A nanosheet of PdN2O6 in P2_1/c (1 layer) was studied in HISS, where its calculated direct band gap equals 4.830 eV and its hole effective mass m_h* harmonically averaged over directions equals 2.584 m0.

Na2InGaSe4 in I-4 was studied in HSEsol, where its calculated direct band gap equals 2.490 eV.

Within r²SCAN+rVV10, Cs2Ni3S4 in Fmmm is found to have a calculated direct band gap of 1.305 eV.

Within optB88-vdW, a sheet of Mo2Se3Te in C2/m (2 layers) is found to have a calculated direct band gap of 1.219 eV. As measured, Mo2Se3Te (alloy, P63/mmc) has an optical gap of 1.42 eV (1 layer, photoluminescence peak).

Li2PbGeS3Se in Cm was studied in HSE03, where its calculated direct band gap equals 2.879 eV.

the LaSF(11-20) surface in P-6m2 (12.3 Å film) was studied in hybrid DFT (HSE06), where its calculated direct band gap equals 2.826 eV. Experimentally, bulk LaSF (tetragonal, PbFCl type, P4/nmm) has an optical gap of 3.0 eV (diffuse reflectance).

Within OFR2, YCuS2 in P2_12_12_1 is found to have a calculated direct band gap of 1.182 eV.

A nanosheet of SbAsTe3 in Pnma (2 layers) was studied in PBEsol+D3, where its calculated direct band gap equals 0.845 eV.

the Mg2Ta2O7(010) surface in P-1 (10.3 Å film) was studied in hybrid DFT (HSE06), where its calculated direct band gap equals 5.821 eV.

Within HSEsol, the In2GaAs3(110) surface in C222_1 (17.0 Å film) is found to have a calculated direct band gap of 1.294 eV.

InAl4P2As3 in Imm2 was studied in PBEsol+D3(BJ), where its calculated direct band gap equals 1.163 eV.

the MgBeSe2(11-20) surface in P3m1 (11.6 Å film) was studied in PBE0@PBE, where its calculated direct band gap equals 4.592 eV.

Within hybrid DFT (HSE06), CdZn2Se3 in P31m is found to have a calculated direct band gap of 1.942 eV.

Within HSEsol, a slab model of the (100) surface of Rb2MgHF3 (about 10 Å thick ({100} on the underlying tetragonal axes), with Tl for the outermost Rb) is found to have a calculated direct band gap of 3.593 eV.

Within HISS, the SrPtO3(11-20) surface in R-3 (11.1 Å film) is found to have a calculated direct band gap of 3.029 eV.

the SrGeTeO6(11-20) surface in P312 (5.1 Å film) was studied in DFT (r2SCAN), where its calculated direct band gap equals 2.633 eV.

Rb2K2BeAs2 in R-3m was studied in WC, where its calculated direct band gap equals 0.508 eV.

ordered Rb0.4Na0.6Br in C2/m was studied in hybrid DFT (HSE06), where its calculated direct band gap equals 5.095 eV.

the YAgSnTe3(110) surface in P2_1/m (7.6 Å film) was studied in DFT (LDA), where its calculated direct band gap equals 0.957 eV.

A nanosheet of In2ZrI6 in R-3 (3 layers) was studied in r²SCAN+rVV10, where its calculated direct band gap equals 1.552 eV.

the BaCdOS(11-20) surface in P6_3mc (4.2 Å film) was studied in hybrid DFT (HSE06), where its calculated direct band gap equals 3.413 eV.

Within HSE06+D3, ordered Sn0.8Ge0.2Se2 in C2/m is found to have a calculated direct band gap of 1.238 eV.

Within hybrid DFT (HSE06), the (001) surface of BaSi2 in P4332 (15.0 Å film) (remark: doubtful: the gap is so narrow that the bands may be crossed or inverted) is found to have a calculated direct band gap of 0.361 eV. Experiment gives BaSi2 (Pnma) a smallest direct gap of 1.39 eV (film, 500 nm, 295 K, direct absorption edge from photocurrent spectrum).

the Ag2HgGeSe2Te2(110) surface in Fmm2 (15.3 Å film) was studied in DFT-PBEsol, where its calculated direct band gap equals 0.621 eV.